Within DFT (r2SCAN), Cs2HOCl [P2_1/m] (lattice fixed to that of Rb2HOCl) (remark: without LO-TO splitting) is found to have a highest Γ-point phonon frequency of 3774 cm^-1.

La4NiGa3 [Pmm2] was studied in DFT-PBEsol, where its DOS within ~0.2 eV of EF equals 0.990 states/eV per atom.

Cu3Ga [Fm-3m] was studied in DFT (r2SCAN) (remark: doubtful; without LO-TO splitting), where its highest Γ-point phonon frequency equals 218 cm^-1.

Within DFT-PBEsol, Mg3Zn3S2Se4 [Cm] (+1% uniaxial strain along [010]) is found to have a mean atomic volume of 23.1 Å³/atom.

HfNbGaC [P-3m1] was studied in DFT (r2SCAN), where its calculated bandgap energy equals 0.00 eV.

ZnHg2Te3 [I-4m2] was studied in Stillinger-Weber (force field), where its mean atomic volume equals 31.8 Å³/atom.

Zr3SiSe [Cmcm] ((001) plane strained biaxially by +2.4%) was studied in MACE-MPA-0 (machine-learned potential), where its lowest zone-centre optic mode frequency (negative when imaginary) equals 63.45 cm^-1.

Sr2K2NiO2Te2 [I4/mmm] was studied in HISS (remark: not the ground state), where its mean atomic volume equals 23.5 Å³/atom.

Within DFT-PBEsol, CoMn3Ni4 [P4/mmm] (ε_[110] = +2.4%, uniaxial) (remark: not the ground state) is found to have a mean atomic volume of 10.6 Å³/atom.

Within PET-OMat-S (machine-learned potential), CdMg3Te4 [Pmm2] is found to have a lowest zone-centre optic mode frequency (negative when imaginary) of 33.43 cm^-1.

Within hybrid DFT (HSE06), Sr4YSc7O16 [Pm] is found to have a calculated bandgap energy of 5.17 eV.

Ti3NbRu4 [Pmmm] was studied in hybrid DFT (HSE06), where its calculated bandgap energy equals 0.00 eV.

Experimentally, Y2O3 (Ia-3) has a highest zone-centre phonon of 592 cm⁻¹ (powder, Raman). Y2O3 [P63/mmc] was studied in MACE-MPA-0 (machine-learned potential) (remark: without LO-TO splitting), where its highest Γ-point phonon frequency equals 559 cm^-1.

Ta2NbWO6 [R3] was studied in hybrid DFT (HSE06) (remark: doubtful: the cell and its end members may not have kept one structure), where its formation energy referenced to the R3 phases of Nb3WO6 and Ta3WO6 equals -6.514 meV atom⁻¹.

Within DFT (r2SCAN), Au2InAg2Sb [P-4m2] is found to have a mean atomic volume of 22.5 Å³/atom.

Within LAK, Y2InN [P6_3/mmc] is found to have a DOS within ~0.2 eV of EF of 0.518 states/eV per atom.